DFT results

Compound & Space group & Case & Method & Result & measured \\
\hline
HfHgSe2 & R-3m, rhombohedral & - & optB88-vdW & computed smallest direct gap 0.588 eV & - \\
Cs3RbTe2 & P-4m2 & - & HSE06 & computed smallest direct gap 2.570 eV & - \\
KBiTe2 & R3m & at 3 GPa & PBEsol & computed smallest direct gap 1.526 eV & - \\
ordered Mg0.75Hg0.25S & P-43m, cubic & - & GLLB-SC & computed smallest direct gap 3.550 eV & - \\
zinc-blende AlN & - & +4.5% uniaxial strain along [001] & GLLB-SC & computed smallest direct gap 6.103 eV & AlN (F-43m): smallest direct gap = 5.93 eV (film, spectroscopic ellipsometry) \\
Cu2SSc2SeTe2 & C2, monoclinic & on the lattice of Cu2Ga2SeSTe2 & HSE06 & computed smallest direct gap 1.800 eV & - \\
GaH4InRb2 & Amm2, orthorhombic & - & HISS & computed smallest direct gap 1.788 eV & - \\
MgCdHgSe3 & P3m1 & - & HSE06@PBE & computed smallest direct gap 1.090 eV & - \\
cubic Na3PSe4 & I-43m & - & HSE06 & computed smallest direct gap 2.213 eV & - \\
AgAuClI & Cm, monoclinic & - & GW (G0W0@HSE06) & computed smallest direct gap 4.021 eV & - \\
BHN2Sr2 & R-3m, rhombohedral & on the lattice of Ba2BN2H & HSE06 & computed smallest direct gap 3.829 eV & - \\
ordered Rb0.8Li0.2H & R-3m, rhombohedral & - & HSE06 & computed smallest direct gap 3.890 eV; hole mass (harmonic mean over directions) 1.443 m_e & - \\
F6LaRh & R-3, rhombohedral & - & DSH & computed smallest direct gap 8.537 eV & - \\
Al3AsP2 & I-4m2, tetragonal & +3% biaxial strain in the (001) plane & DD-RSH-CAM & computed smallest direct gap 2.453 eV & - \\
Ga4Al2P3As3 & P-4m2 & +4.5% uniaxial strain along [100], other dimensions held & HSE06 & computed smallest direct gap 1.752 eV & - \\
delafossite CuO2Sc & R-3m, rhombohedral & - & DD-r2SCANH & computed smallest direct gap 3.901 eV & optical gap = 3.88 eV (3-layer polytype, powder, UV-vis absorption spectra) \\